Compound & Symmetry & Case & Method & Remark & Result & expt. \\
\hline
InB4AlSb6 & Cm & - & PET-OMAD-S (machine-learned potential) & - & Debye temperature from elastic constants 305.2 K & - \\
trigonal Al$_4$Ir$_2$MoRu$_2$ & No. 156 & under uniaxial strain of +3% in the [0001] direction & DFT-PBEsol & - & DOS near E$_F$ (about ±0.2 eV) 0.688 states/eV per atom; strain energy E$_s$ 4.183 meV/atom; uniaxial stress σ (positive in tension) 2.920 GPa & - \\
SnSSe & Imma & - & HSE06@PBE & - & theoretical E$_g$ (direct) 1.043 eV & - \\
monoclinic O$_6$SnZr$_2$ & No. 5 & - & DFT-PBEsol & - & conduction-band effective mass 0.92 m_e & - \\
hexagonal silica (SiO$_2$) & No. 181 & under uniaxial strain of -1.2% in the [1-100] direction & DFT-PBE & - & theoretical E$_g$ (direct) 5.710 eV & unstrained SiO2 (P42/mnm): optical gap = 8.75 eV (single crystal, 290 K, optical absorption threshold) \\
monoclinic MoO$_8$TaV & No. 8 & - & DFT-r2SCAN & - & V/N 13.4 Å3/atom & - \\
V6SiAs & Pm-3 & - & DFT-PBE & - & V/N 13.1 Å3/atom & - \\
hexagonal AgNi & No. 194 & - & DFT-PBEsol & doubtful & net spin moment 0.10 Bohr magnetons per atom & - \\
trigonal As$_2$Be$_2$Mg & No. 164 & cell parameters taken from MgBe$_2$P$_2$ & CHGNet 0.3.0 (machine-learned potential) & - & G$_{VRH}$ 12.21 GPa; Hill-averaged Young's modulus 35.12 GPa; elastic modulus C$_{11}$ 112.4 GPa; elastic modulus C$_{12}$ 93.21 GPa; elastic modulus C$_{13}$ 83.07 GPa; elastic modulus C$_{33}$ 111.3 GPa & - \\
CoNiSi2 & Pmc21 & at 9 GPa & DFT (LDA) & - & DOS near E$_F$ (about ±0.2 eV) 0.333 states/eV per atom & - \\
monoclinic SnTaTe$_4$ & No. 10 & - & PBE+D3(BJ) & - & ΔE$_f$ -0.21 eV/atom & - \\
rhombohedral calcium titanate (CaTiO$_3$) & No. 148 & - & HSEsol & - & theoretical E$_g$ (direct) 5.395 eV & CaTiO3 (orthorhombic perovskite, Pnma): smallest direct gap = 3.5 eV (Gamma-Gamma, approximate) \\
monoclinic ordered Ge$_{0.5}$Si$_{0.5}$O$_2$ & No. 5 & under uniaxial strain of -4.5% in the [001] direction & MACE-MPA-0 (machine-learned potential) & - & V/N 15.8 Å3/atom & - \\
orthorhombic copper(I) telluride (Cu$_2$Te) & No. 44 & - & DFT-PBE & - & V/N 21.5 Å3/atom & - \\
monoclinic CdO$_6$PbS$_2$ & No. 6 & - & DFT-PBEsol & - & V/N 13.5 Å3/atom & - \\
rhombohedral Al$_2$Li$_3$ & No. 166 & (11-20) biaxial strain, ε$_∥$ = +3.6%, ε$_⊥$ = 0 & DFT-r2SCAN & - & mean NN distance 2.750 Å; shortest Al–neighbor distance in the first coordination shell 2.712 Å; longest Al–neighbour distance in the first coordination sphere 3.342 Å & - \\
rhombohedral BrIn$_2$P & No. 160 & - & DFT-r2SCAN & doubtful: it includes the strain energy of another functional's geometry & ΔE$_f$ -0.36 eV/atom & - \\
monoclinic BrClV & No. 8 & under uniaxial strain of -0.5% in the [100] direction & optB88-vdW & - & net spin moment 0.00 Bohr magnetons per atom & - \\
trigonal C$_6$SiTi$_5$ & No. 157 & cell parameters taken from Sn$_5$SiC$_6$ & DFT-HSE06 & - & theoretical E$_g$ (direct) 1.960 eV & - \\
trigonal ordered Si$_{0.5}$Ge$_{0.25}$Sn$_{0.25}$ & No. 156 & under uniaxial strain of +0.75% in the [11-20] direction & DFT (LDA) & - & V/N 23.6 Å3/atom & - \\
anti-Ruddlesden-Popper Ba$_4$OSb$_2$ & No. 139 & - & DFT-PBEsol & - & ΔE$_f$ -1.52 eV/atom & - \\
monoclinic O$_5$SnW & No. 6 & under uniaxial strain of -3.6% in the [001] direction & DFT-r2SCAN & - & theoretical bandgap energy 1.00 eV & - \\
cubic In$_3$N$_4$Zr & No. 221 & - & DFT-PBEsol & - & ΔE$_f$ -0.21 eV/atom & - \\
hexagonal BrNNa$_4$ & No. 187 & cell parameters taken from Na$_4$NCl & DFT-PBE & without LO-TO splitting & maximum zone-center phonon frequency (no LO-TO splitting) 335 cm-1 & - \\
SnHfSiO6 & P2 & +1.5% uniaxial strain along [010] & DFT (LDA) & - & theoretical bandgap energy 3.43 eV & - \\
trigonal Al$_3$AsP$_2$ & No. 156 & under uniaxial strain of -2.4% in the [0001] direction & DFT-PBE & - & mean strain normal to the load axis 0.508 % & - \\
rhombohedral Co$_3$IrSi$_4$ & No. 146 & +3% [0001]/[1-100] shear strain & DFT-r2SCAN & - & strain energy E$_s$ 3.388 meV/atom; shear stress σ$_s$ 3.251 GPa & - \\
Li & Im-3m & - & LDA (VWN) & - & theoretical bandgap energy 0.00 eV & band gap = 0 eV (bcc, a metal, no gap) \\
hexagonal Co$_6$LiP$_4$ & No. 187 & - & DFT-PBE & - & cell length a 6.529 Å; lattice parameter c 3.331 Å; crystal density 6.542 g/cm³; mean NN distance 2.256 Å & - \\
rhombohedral ordered Sn$_{0.4}$Ge$_{0.6}$Se$_{0.6}$Te$_{0.4}$ & No. 160 & - & DFT-PBE & - & polycrystalline shear wave velocity 1.620 km/s; Debye temperature from elastic constants 178.1 K & - \\
orthorhombic Mo$_2$W & No. 69 & -0.75% (001) biaxial strain & EAM (force field) & - & strain energy E$_s$ 2.768 meV/atom; average in-plane normal stress (+ tensile, − compressive) -3.805 GPa & - \\
tetragonal Al$_4$Ni$_3$Pt & No. 123 & +3.6% [001]/[110] shear strain & DFT-PBEsol & - & DOS near E$_F$ (about ±0.2 eV) 0.407 states/eV per atom; strain energy E$_s$ 5.314 meV/atom; shear stress σ$_s$ 3.981 GPa & - \\